Computed values

Compound; Space group; System; lab value; Functional; Result
C6H11I3N2O; P2_1/c, No. 14; under 2 GPa; C6H11I3N2O (P21/c): a = 7.165, b = 15.559, c = 11.32 Å (single crystal, 150 K, single-crystal X-ray diffraction, on the paper's own axes); GGA-PBEsol; "unit cell dimension a 6.786 Å; unit cell dimension b 14.76 Å; length of lattice vector c 10.90 Å; volumetric mass density 3.110 g/cc; average nearest-neighbor distance ⟨dNN⟩ 1.336 Å; shortest bond length from C to its first coordination sphere 1.089 Å"
carbon dioxide; P4_2/mnm, No. 136; under 4 GPa; CO2 (dry ice, Pa-3) at ambient pressure: density 1.563 g/cm³; HSE06+D3; "unit cell dimension a 3.973 Å; length of lattice vector c 4.491 Å; volumetric mass density 2.062 g/cc; average nearest-neighbor distance ⟨dNN⟩ 1.160 Å; shortest bond length from C to its first coordination sphere 1.160 Å; longest C–neighbour distance in the first coordination sphere 1.160 Å"